CaBi2SnO6 (space group No. 146); DFT (r2SCAN); V/N: 14.8 Å^3/atom
Cu5Zn2Al (space group No. 139); DFT (r2SCAN); V/N: 12.3 Å^3/atom
CoPt2Ni9 (space group P-3m1), -1% biaxial strain in the (0001) plane; DFT-PBEsol; V/N: 11.1 Å^3/atom
TiSb (space group P213); DFT-PBEsol; V/N: 19.0 Å^3/atom [experiment: TiSb (P63/mmc): volume = 22.91 Å³/atom (diffraction)]
Au2CdGeS4 (space group No. 38); DFT (r2SCAN); V/N: 23.0 Å^3/atom
ScZrNO2 (space group No. 24), at 8 gigapascals; DFT (r2SCAN); V/N: 12.1 Å^3/atom
Hf3Si2 (space group P4/mbm); hybrid DFT (HSE06); V/N: 18.1 Å^3/atom
Cd5ZnSe4Te2 (space group No. 156); Stillinger-Weber (force field); V/N: 28.7 Å^3/atom